Calculated properties

According to PBE+D3(BJ), Mo2 S1 Se2 Te1 (No. 156) has a computed smallest direct gap of 0.816 eV.
At the PBE+D3(BJ) level, Mo1 Re1 S2 Te2 (No. 156) ((0001) in-plane biaxial strain of +1.5%, no out-of-plane cell relaxation) shows a density of states within about 0.4 eV of the Fermi level of 0.494 states/eV per atom, an energy relative to the unstrained cell of 4.685 meV/atom and a mean in-plane stress, positive in tension of 2.437 GPa.
At the PBEsol level, barium hafnium niobium oxide (Ba2HfNbO6) (No. 123) (at 8 GPa) shows a lattice constant a of 4.061 Å, a lattice constant c of 8.132 Å, a density of 7.949 g/cm³ and a mean distance to the nearest neighbour of 2.189 Å.
At the SCAN level, silicon carbide (SiC) (No. 194) shows a density of states within about 0.2 eV of the Fermi level of 0.077 states/eV per atom.
Experiment gives unstrained KTaO3 (Pm-3m) a smallest direct gap of 4.35 eV (single crystal, spectroscopic ellipsometry). At the GW (G₀W₀@PBE) level, KTaO3 (Pm-3m) (+3% uniaxial strain along [110], other dimensions held) shows a computed smallest direct gap of 3.887 eV.
According to SevenNet-l3i5 (machine-learned potential), the Sr-Ni-Cd compound Sr2Ni5Cd5 (No. 187) (remark: without LO-TO splitting) has a highest zone-center phonon of 300 cm-1.
At the PBEsol level, Co1 Fe1 Ge1 Si1 (No. 4) (remark: doubtful: it includes the strain energy of another functional's geometry) shows a formation energy of -0.4 eV/atom.
According to EAM (force field), the W-Fe compound WFe2 (No. 194) has a volume of 13 Å³/atom.
At the LDA+SOC level, CuGeAl2Te5 (P3m1) (remark: doubtful) shows a density of states within about 0.2 eV of the Fermi level of 0.422 states/eV per atom.
According to PBEsol, HgZnS2 (P3m1) (+2% biaxial strain in the (11-20) plane) (remark: doubtful: the gap is so narrow that the bands may be inverted) has an electron effective mass of 0.05 m_e.
According to PBEsol, As1 In4 N3 (No. 25) (at 10 GPa) has a longest distance from In to its first shell of neighbours of 2.151 Å and a change in volume of -7.657 %.
At the r²SCAN+D3(BJ) level, the La-Ag-Pb-Ga compound La2Ag4PbGa (No. 166) shows a density of states within about 0.2 eV of the Fermi level of 0.255 states/eV per atom.
According to PBEsol, scandium indium gallium oxide (Sc2InGaO6) (No. 8) has a hole mass (harmonic mean over directions) of 2.197 m_e.
Experimentally, unstrained H1 In1 O2 (Pmn21) has a volume of 9.80 Å³/atom (diffraction). According to PBE, H1 In1 O2 (No. 31) (-3.6% isotropic strain within the (001) plane) has a volume of 10 Å³/atom.
According to r2SCAN, As1 Br2 Rb1 Sn2 (No. 187) has a shear modulus (Hill average) of 12.10 GPa, a Young's modulus (Hill average) of 32.04 GPa, an elastic constant C11 of 39.17 GPa, an elastic constant C12 of 24.33 GPa, an elastic constant C13 of 22.11 GPa and an elastic constant C33 of 60.27 GPa.
At the r2SCAN level, the Ca-Cu compound CaCu5 (No. 191) shows a bulk modulus of 104 GPa.
At the PBEsol level, Bi1 Ga1 S2 Te1 (No. 44) shows a volume of 31 Å³/atom.
According to PET-OMat-S+D3(BJ) (machine-learned potential), scandium silver iodide (ScAgI4) (No. 10) has a volume of 34 Å³/atom.
At the SCAN level, O6 Pb1 Sn1 Ti1 Zr1 (No. 44) (+2.4% isotropic strain within the (001) plane) shows a computed band gap of 1.9 eV.
According to HSE06, cobalt chloride (CoCl2) (No. 12) (remark: not the ground state) has a magnetic moment of 0.0 μB/atom.
At the PBE+D3 level, Cu2AlGaS4 (I-4) shows an electron effective mass of 0.18 m_e.
According to GFN1-xTB (tight binding), ordered Ge0.2Si0.8C (No. 156) has a computed smallest direct gap of 2.929 eV.
As measured, WO3 (P4/nmm) has a volume of 13.83 Å³/atom (diffraction). According to PET-OMAD-S (machine-learned potential), alpha-tungsten trioxide (No. 129) has a volume of 14 Å³/atom.
At the PBE level, magnesium iron germanide (MgFe6Ge6) (No. 191) shows a formation energy of -0.2 eV/atom.
According to PBE, DyFe3Ga9 (C2/m) has a lattice constant a of 5.079 Å, a lattice constant b of 12.60 Å, a lattice constant c of 6.701 Å and a β of the conventional cell of 110.7 °.
According to PBEsol, strontium aluminum zirconium oxide (SrAl2ZrO6) (No. 155) (at 4 GPa) (remark: doubtful) has an electron effective mass of 1.39 m_e.
At the PBE level, the Ir-Ni-Cu compound Ir2NiCu (No. 187) shows a mean Fermi velocity of 2.255 10⁵ m/s, a spin polarisation near the Fermi level of -15.11 %, a Drude plasma energy (mean over directions) of 5.136 eV, a Drude plasma energy (in the basal plane) of 5.881 eV, a Drude plasma energy (along c) of 3.155 eV and a resistivity times mean free path, ρλ (mean over directions) of 7.333 10⁻¹⁶ Ω m².
According to PBEsol, a 2D sheet of Cu2 S4 Te1 has a mean distance to the nearest neighbour of 2.343 Å, a height between the outermost atoms of 2.379 Å and a lattice constant a of 5.843 Å.
According to LDA, tin carbide (SnC) (No. 156) (remark: doubtful: it includes the strain energy of another functional's geometry) has an energy relative to the P63mc structure of 0.15 meV/atom.
At the PBE+D3(BJ) level, Pt3 S2 Se6 Ta1 (No. 6) (-2% isotropic strain within the (010) plane) shows a longest distance from Se to its first shell of neighbours of 3.088 Å and a strain normal to the (010) plane of 0.976 %.
At the PBE level, platinum palladium silicide (PtPdSi2) (No. 31) (+2% [010] uniaxial strain) shows a longest distance from Si to its first shell of neighbours of 2.878 Å and a mean transverse strain of -0.619 %.
At the B3PW91 level, Ge3 Se1 Sn1 Te3 (No. 8) (+2% isotropic strain within the (001) plane) shows a computed band gap of 1.2 eV.